[r2SCAN meta-GGA] Al12Mo [#204], Ni-for-Al substitution (Ni_{Al}), with 8.33% nickel: lattice parameter along the a axis = 7.452 Å, average distance from the dopant site to its 11 nearest neighbors = 2.726 Å, change in average atomic volume = -3.291 %
[r2SCAN+D3(BJ)] S4Se4VW3 [#156]: lattice parameter along the a axis = 3.233 Å, unit-cell edge length c = 25.32 Å
[r2SCAN+D3(BJ)] PtSe8SnZr2 [#156], P-for-Se substitution (P_{Se}) (site 3 of 8), site fraction 1/32: lattice parameter along the a axis = 3.777 Å, unit-cell edge length c = 23.56 Å, average distance from the dopant site to its 3 nearest neighbors = 2.545 Å, change in average atomic volume = -1.433 %
[r2SCAN meta-GGA] F11Hf2NaV [#12], Cl-for-F substitution (Cl_{F}) (site 1 of 5), site fraction 1/22: lattice parameter along the a axis = 9.257 Å, b = 6.704 Å, unit-cell edge length c = 7.896 Å, average distance from the dopant site to its 2 nearest neighbors = 2.563 Å, change in average atomic volume = 0.492 %
[r2SCAN meta-GGA] AgCa2Ni3Sb4 [#115]: lattice parameter along the a axis = 4.461 Å, unit-cell edge length c = 10.49 Å
[r2SCAN+D3(BJ)] TiMo3S6Se2 [Pmm2]: lattice parameter along the a axis = 3.231 Å, b = 12.34 Å, unit-cell edge length c = 5.639 Å
[r2SCAN meta-GGA] ordered In0.25Ga0.75Sb [#25], Ge-for-Sb substitution (Ge_{Sb}) (next to 4 Ga), site fraction 1/16: lattice parameter along the a axis = 4.378 Å, b = 8.777 Å, unit-cell edge length c = 6.217 Å, average distance from the dopant site to its 4 nearest neighbors = 2.475 Å, change in average atomic volume = -1.551 %
[HSE06 hybrid DFT] orthorhombic AgAlO2: lattice parameter along the a axis = 5.450 Å, b = 6.975 Å, unit-cell edge length c = 5.406 Å, crystallographic density Dx = 5.393 g/cc, average nearest-neighbor distance ⟨dNN⟩ = 1.910 Å, minimum interatomic distance = 1.756 Å; vs expt.: a = 5.431, b = 6.98, c = 5.375 Å (diffraction, on the paper's own axes)